Simulation summary

PBEsol gives orthorhombic Mg4ZnS4Te (space group No. 44) an electron effective mass of 0.23 m_e.
r²SCAN+rVV10 predicts that rhombohedral MgZn4S4Te (space group No. 160) has a hole mass (harmonic mean over directions) of 0.326 m_e.
r2SCAN predicts that monoclinic GaIn3BAs5 (space group No. 8) has a formation energy of -0.21 eV/atom.
HSE06 gives rhombohedral Pb2GeSi7 (space group No. 160) (remark: doubtful: it includes the strain energy of another functional's geometry) a formation energy of 0.27 eV/atom.
PET-OMAD-S (machine-learned potential) predicts that Cu2SnS3 (space group Imm2) (at 6 GPa) has a lowest optical phonon at the zone centre (negative if imaginary) of 49.16 cm⁻¹.
PBEsol gives LaSc2Ga2N5 (space group R-3m) a volume of 11.6 Å³/atom.
PBEsol predicts that BaCa2FeO5 (space group Immm) has a density of states within about 0.4 eV of the Fermi level of 0.329 states/eV per atom and a spin polarisation near the Fermi level of -84.06 %.
r²SCAN+D3(BJ) gives monoclinic ZrTiSe4 (space group No. 10) ((100) plane strained biaxially by +1.5%) a volume of 24.2 Å³/atom. As measured, unstrained ZrTiSe4 (P2/m) has a volume of 23.13 Å³/atom (diffraction).
vdW-DF-C09 predicts that cubic ScIrRh6 (space group No. 225) has a density of states within about 0.2 eV of the Fermi level of 0.915 states/eV per atom.
r2SCAN gives rhombohedral Ba2Ag (space group No. 166) a formation energy of -0.12 eV/atom.
vdW-DF2 gives RuNiZnGa (space group F-43m) a volume of 14.2 Å³/atom.
r2SCAN gives orthorhombic CaO2 (space group No. 71) (under 2.5 GPa pressure) a longest distance from Ca to its first shell of neighbours of 2.395 Å and a change in volume of -2.279 %.